Computed values

crystal & space group & system & theory & atomic volume [Å³/atom] & measured \\
\hline
rhombohedral RbCd4P2As & R-3m & - & r2SCAN+rVV10 & 26 & - \\
monoclinic ordered InP0.5Sb0.5 & C2/m & - & SOGGA11 & 25 & - \\
Ga2NAs & P3m1 & +0.5% biaxial strain in the (0001) plane & r2SCAN meta-GGA & 17 & - \\
La2O2Se & P-3m1 & at 2 GPa & optB88-vdW & 20 & La2O2Se (P-3m1) at ambient pressure: volume = 20.44 Å³/atom (diffraction) \\